{"formula": "Ca2BN2H", "sg": "R-3m", "xc": "DFT-LDA", "formation energy [eV/atom]": -1.33}
{"formula": "hexagonal La2AuCuGe2", "sg": "P-6m2", "xc": "GGA-PBEsol", "elastic constant C33 [GPa]": 99.92, "elastic constant C44 [GPa]": 45.45, "Drude plasma energy (mean over directions) [eV]": 1.774, "Drude plasma energy (in the basal plane) [eV]": 2.104, "resistivity times mean free path, ρλ (mean over directions) [10⁻¹⁶ Ω m²]": 64.05, "resistivity times mean free path, ρλ (in the basal plane) [10⁻¹⁶ Ω m²]": 47.90}
{"formula": "cubic SrPdF6", "sg": "Fm-3m", "xc": "HSEsol", "volume [Å³/atom]": 19.3}
{"formula": "MgCd3Zn2Se6", "sg": "P3m1", "xc": "PET-OMat-S (machine-learned potential)", "bulk modulus [GPa]": 47}
{"formula": "MgPtO3", "sg": "Cmcm", "xc": "GAM", "volume [Å³/atom]": 10.7}
{"formula": "rhombohedral HgGa4Sb4Te", "sg": "R3m", "case": "-1% [11-20] uniaxial strain", "xc": "HSE", "calculated band gap [eV]": 0.47}
{"formula": "orthorhombic VCu2", "sg": "Immm", "case": "with the lattice vectors of VNi2", "xc": "GGA-PBEsol", "density of states within about 0.2 eV of the Fermi level [states/eV per atom]": 0.801, "mean Fermi velocity [10⁵ m/s]": 2.644, "Drude plasma energy (mean over directions) [eV]": 4.475, "resistivity times mean free path, ρλ (mean over directions) [10⁻¹⁶ Ω m²]": 9.296}
{"formula": "monoclinic Ta2O5", "sg": "C2/m", "case": "(100) plane strained biaxially by +2%", "xc": "r2SCAN+D3(BJ)-ATM+SOC", "volume [Å³/atom]": 17.4, "experimental value": "unstrained Ta2O5 (Pmmm): volume 12.73 Å³/atom (diffraction)"}
{"formula": "trigonal HIrS2", "sg": "P3m1", "xc": "HSE", "formation energy [eV/atom]": -0.43}
{"formula": "fluorite-type SrCl2", "case": "-1.6% [110] uniaxial strain", "xc": "G0W0+BSE", "binding energy of the lowest direct exciton [eV]": 0.761, "refractive index at 589 nm with excitons": 1.778, "experimental value": "unstrained SrCl2 (Fm-3m): refractive index 1.65 (at 589 nm)"}
{"formula": "tetragonal Ti3RuCu4", "sg": "P4/mmm", "xc": "r2SCAN+D3(BJ)-ATM", "magnetic moment [μB/atom]": 0.02}
{"formula": "Mg2Ga2S3Te2", "sg": "P-3m1", "xc": "DD-r2SCANH", "calculated smallest direct gap [eV]": 3.154}
{"formula": "orthorhombic TaB", "sg": "Cmcm", "case": "-0.75% [001] uniaxial strain", "xc": "HSE", "volume [Å³/atom]": 11.1, "experimental value": "unstrained TaB (Cmcm): volume 11.21 Å³/atom (diffraction)"}
{"formula": "rhombohedral InAl4PAs4", "sg": "R3m", "case": "+0.75% [0001] uniaxial strain", "xc": "GFN1-xTB (tight binding)", "energy relative to the unstrained cell [meV/atom]": 0.369, "uniaxial stress, positive in tension [GPa]": 0.672}
{"formula": "tetragonal Ca2OTe", "sg": "P4/nmm", "xc": "DD-RSH-CAM+SOC", "calculated band gap [eV]": 3.10}
{"formula": "cubic RhBiS", "sg": "P2_13", "xc": "SCAN", "volume [Å³/atom]": 19.5}